First-principles data

GGA-PBE gives alpha-silicon nitride in P31c (+1.6% biaxial strain in the (10-10) plane) a calculated minimum direct band gap of 4.695 eV. When unstrained Si3N4 (P31c) is measured, the optical gap is 5.6 eV (powder, diffuse reflectance edge). HSE06@PBE predicts that wurtzite cadmium selenide (+3% uniaxial strain along [11-20], other dimensions held) has a calculated minimum direct band gap of 1.431 eV. Experimentally, unstrained CdSe (hexagonal, P63mc) has a band gap of 1.74 eV. GGA-PBEsol predicts that half-Heusler AsCoTi has a calculated minimum direct band gap of 2.083 eV. HSE03 predicts that B1 lead telluride (+1.5% uniaxial strain along [001], other dimensions held) has a calculated minimum direct band gap of 1.108 eV. When unstrained PbTe (rocksalt, Fm-3m) is measured, the smallest direct gap is 0.32 eV (300 K, direct). HSE06@PBE gives cubic perovskite RbZnF3 in Pm-3m (+1.5% biaxial strain in the (111) plane, other dimensions held) a calculated minimum direct band gap of 6.797 eV. HSE06@PBE predicts that Pb<sub>2</sub>S<sub>6</sub>SnZr in Cm has a calculated minimum direct band gap of 2.367 eV. BLYP predicts that PbS in F-43m has a calculated minimum direct band gap of 1.337 eV. Measurements on PbS (rocksalt, Fm-3m) find a smallest direct gap of 0.41 eV (300 K, direct). LDA predicts that a two-dimensional crystal of SSeW has a calculated minimum direct band gap of 1.690 eV.